1. orthorhombic CaZrO3 (Pnma): optB88-vdW lattice parameter a 5.786 Å, unit cell dimension b 8.030 Å, lattice constant c 5.586 Å; vs experimental value: a = 5.761, b = 8.021, c = 5.594 Å (on the paper's own axes)
2. Eu2ZnGe2OS6 (P-421m, No. 113): BLYP cell volume per atom 24.4 Å3/atom